{"compound": "hexagonal cesium selenide", "space_group": "P6_3/mmc, No. 194", "method": "B3LYP", "computed direct gap Eg,dir [eV]": 3.527}
{"compound": "theta-alumina", "method": "PBEsol", "computed direct gap Eg,dir [eV]": 4.764, "experiment": "Al2O3 (hR10, R-3c): band gap 8.7 eV (ceramic, >99% purity)"}
{"compound": "monoclinic CaMgCd2Cl8", "space_group": "P2/m, No. 10", "method": "optB88-vdW", "computed direct gap Eg,dir [eV]": 3.740}
{"compound": "rhombohedral ordered KCl0.5Br0.5", "space_group": "R-3m, No. 166", "system": "-1% biaxial strain parallel to (0001)", "method": "vdW-DF2", "computed direct gap Eg,dir [eV]": 4.252}
{"compound": "KLi2BN2", "space_group": "I4/mmm", "method": "WC", "computed direct gap Eg,dir [eV]": 4.050}
{"compound": "rhombohedral LiBiTi2O6", "space_group": "R3, No. 146", "system": "+3% equibiaxial strain in (0001), other strain components zero", "method": "PBEsol", "computed direct gap Eg,dir [eV]": 2.853}
{"compound": "ScGe2SbTe5", "space_group": "P3m1", "method": "HSE06", "computed direct gap Eg,dir [eV]": 0.692}
{"compound": "monoclinic BaGa2As2", "space_group": "P2_1/c, No. 14", "system": "-1.2% biaxial strain parallel to (001)", "method": "AM05", "computed direct gap Eg,dir [eV]": 1.298}
{"compound": "thortveitite-type lutetium pyrosilicate", "system": "+2.4% [100] uniaxial strain", "method": "PBE0@PBE", "computed direct gap Eg,dir [eV]": 7.309, "experiment": "unstrained Lu2Si2O7 (C2/m): optical gap 7.15 eV (10 K, exciton peak in synchrotron VUV luminescence excitation)"}
{"compound": "monoclinic Ge2BiSbTe5", "space_group": "Cm, No. 8", "method": "HSE06", "computed direct gap Eg,dir [eV]": 0.472}
{"compound": "trigonal silicon diselenide", "space_group": "P3_121, No. 152", "system": "+0.5% biaxial strain parallel to (0001)", "method": "PBE0", "computed direct gap Eg,dir [eV]": 3.256}
{"compound": "trigonal zirconium diselenide", "space_group": "P-3m1, No. 164", "method": "GFN1-xTB (tight binding)", "remark": "doubtful: it relaxed to a cell whose proportions differ from the given one's by over 8%", "computed direct gap Eg,dir [eV]": 0.016, "experiment": "smallest direct gap 1.61 eV"}
{"compound": "GeSi7", "space_group": "P-43m", "system": "-1% uniaxial strain along [111]", "method": "GW (G0W0@PBE)", "computed direct gap Eg,dir [eV]": 0.778}
{"compound": "trigonal B2CSe", "space_group": "P3m1, No. 156", "method": "HSE06@PBE", "computed direct gap Eg,dir [eV]": 4.297}
{"compound": "orthorhombic GeSi2O6", "space_group": "C222, No. 21", "method": "rev-vdW-DF2", "computed direct gap Eg,dir [eV]": 4.410}
{"compound": "hexagonal Ag3Cl2Br", "space_group": "P-6m2, No. 187", "method": "GW (G0W0@PBE)", "computed direct gap Eg,dir [eV]": 1.910}
{"compound": "tetragonal MgTiS3", "space_group": "P4mm, No. 99", "method": "PBE0", "computed direct gap Eg,dir [eV]": 3.310}
{"compound": "trigonal ordered W0.5Mo0.5Te2", "space_group": "P-3m1, No. 164", "method": "LAK", "computed direct gap Eg,dir [eV]": 1.026}
{"compound": "tetragonal Cu2HgSiS4", "space_group": "I-4, No. 82", "system": "same cell size and shape as Cu2HgSiSe4", "method": "HSE06", "remark": "doubtful: the step to a band edge, which was taken from another method's bands, may not hold here", "computed direct gap Eg,dir [eV]": 1.351}
{"compound": "alpha-quartz germanium dioxide", "system": "+3% biaxial strain parallel to (0001)", "method": "revPBE", "computed direct gap Eg,dir [eV]": 3.597, "experiment": "unstrained GeO2 (hexagonal, quartz type, P3121): band gap 6.6 eV"}
{"compound": "monoclinic ordered AlP0.375As0.625", "space_group": "Cm, No. 8", "system": "50% unlike-species pairs, Cm ordering", "method": "r2SCAN", "computed direct gap Eg,dir [eV]": 1.875}
{"compound": "vacancy-ordered double perovskite cesium tin(IV) iodide", "method": "r²SCAN0", "computed direct gap Eg,dir [eV]": 1.592}
{"compound": "cubic aluminum arsenide", "method": "HSE06", "computed direct gap Eg,dir [eV]": 2.845, "experiment": "smallest direct gap 2.95 eV (zincblende, 300 K)"}
{"compound": "β-silicon nitride", "space_group": "P6_3/m, No. 176", "system": "sheared by +4.5% between the [0001] and [11-20] axes", "method": "HSE06@PBE", "computed direct gap Eg,dir [eV]": 5.969, "experiment": "unstrained Si3N4 (c (cubic), Fd-3m): band gap 4.8 eV"}
{"compound": "rhombohedral Sc2InAlO6", "space_group": "R3, No. 146", "system": "+2% equibiaxial strain in (0001), other strain components zero", "method": "LDA", "computed direct gap Eg,dir [eV]": 3.571}
{"compound": "1T-HfSe2", "space_group": "P-3m1", "system": "-1.5% uniaxial strain along [11-20]", "method": "rev-vdW-DF2", "computed direct gap Eg,dir [eV]": 1.319, "experiment": "unstrained HfSe2 (1T, P-3m1): smallest direct gap 2.02 eV (reflectivity)"}
{"compound": "alpha-germanium monosulfide", "system": "+1% biaxial strain parallel to (100)", "method": "rSCAN", "computed direct gap Eg,dir [eV]": 1.552, "experiment": "unstrained GeS (Pnma): smallest direct gap 1.6 eV (single crystal, room-temperature absorption)"}
{"compound": "rhombohedral InGaScAlO6", "space_group": "R3, No. 146", "system": "+1% [0001] uniaxial strain", "method": "mBJ", "computed direct gap Eg,dir [eV]": 5.001}
{"compound": "rhombohedral indium phosphide", "space_group": "R-3m, No. 166", "method": "SCAN", "computed direct gap Eg,dir [eV]": 0.714, "experiment": "InP (F-43m): band gap 1.35 eV (300 K)"}
{"compound": "orthorhombic CsAsBr4", "space_group": "Cmmm, No. 65", "system": "same cell size and shape as CsAsI4", "method": "HSE06@PBE", "computed direct gap Eg,dir [eV]": 2.404}
{"compound": "rock-salt LiCl", "space_group": "Fm-3m", "system": "at 3 GPa", "method": "PBE0", "computed direct gap Eg,dir [eV]": 9.027, "experiment": "LiCl (rock salt, Fm-3m) at ambient pressure: band gap 9.4 eV (mostly low-temperature values)"}
{"compound": "tetragonal Mg4CBr4", "space_group": "I4/mmm, No. 139", "system": "at p = 3 GPa", "method": "PBE", "computed direct gap Eg,dir [eV]": 1.081}